Calculated properties

crystal, space group, system, theory, remark, top zone-centre optical mode [cm^-1], observed
Ga2AlP2Sb, #156, on the lattice of Ga2AlAs2Sb, PBE, without LO-TO splitting, 377, -
rhombohedral Sb, -, at 0.5 GPa, SevenNet-l3i5 (machine-learned potential), without LO-TO splitting, 148, "Sb (A7 (Sb-I), R-3m) at ambient pressure: highest zone-centre phonon 149.8 cm⁻¹ (300 K, Raman spectroscopy)"
NbW3Se8, P-6m2, +3% biaxial strain in the (0001) plane, GFN1-xTB (tight binding), without LO-TO splitting, 295, -
half-Heusler LuPtBi, #216, -, PET-OMat-S (machine-learned potential), without LO-TO splitting, 119, -
2H-SiC, P63mc, +1.5% biaxial strain in the (0001) plane, GFN1-xTB (tight binding), without LO-TO splitting, 704, "unstrained SiC (3-layer polytype, F-43m): highest zone-centre phonon 795 cm⁻¹ (Raman)"
CsRbPdIBr5, #44, -, SevenNet-0 (machine-learned potential), without LO-TO splitting, 196, -
In4PAs3, P-43m, "+1.6% uniaxial strain along [111], other dimensions held", r²SCAN, without LO-TO splitting, 292, -
Ga6P5As, P3m1, +6.75% shear strain between [0001] and [1-100], r²SCAN, without LO-TO splitting, 386, -
Pd2Au, #71, +2.25% shear strain between [100] and [010], PET-MAD-S 1.6 (machine-learned potential), without LO-TO splitting, 172, -
rutile GeO2, -, at 10 GPa, PBEsol, without LO-TO splitting, 869, "GeO2 (rutile-type, P42/mnm) at ambient pressure: highest zone-centre phonon 873 cm⁻¹ (300 K, micro-Raman spectroscopy)"
In2AlP2Sb, #44, on the lattice of In2AlAs2Sb, PBEsol, without LO-TO splitting, 340, -
InYN2, #160, -, WC, without LO-TO splitting, 554, -
In2GaSb3, #119, -, PBEsol, without LO-TO splitting, 199, -
GaAlO3, #161, -2% uniaxial strain along [0001], SevenNet-l3i5 (machine-learned potential), without LO-TO splitting, 696, -
TlBiS2, R-3m, +1.5% biaxial strain in the (0001) plane, PET-OMat-S (machine-learned potential), without LO-TO splitting, 229, -
Sr2TiBiO6, #123, -, SevenNet-0 (machine-learned potential), without LO-TO splitting, 683, -
ordered Ta0.5Nb0.5W, #216, at 3 GPa, PBE, without LO-TO splitting, 235, -
rhombohedral Al4C3, -, -, PBEsol, without LO-TO splitting, 858, "highest zone-centre phonon 864 cm⁻¹ (the highest of six Raman-active modes, at room temperature, by Raman spectroscopy, on a powder)"
ordered Sn0.5Si0.5O2, #65, +4.5% shear strain between [100] and [010], PET-OMat-S (machine-learned potential), without LO-TO splitting, 792, -
HgZnAsI, #156, -, PBE+D3(BJ), without LO-TO splitting, 233, -
ordered Sn0.5GeSi1.5N4, #6, -, PBE, without LO-TO splitting, 1011, -
ScGa2AlO6, #146, -, PBEsol, without LO-TO splitting, 676, -
Cd2AsI, #160, -, LDA, without LO-TO splitting, 223, -
Cd2AsCl, #156, "+2% uniaxial strain along [0001], other dimensions held", PW91, without LO-TO splitting, 201, -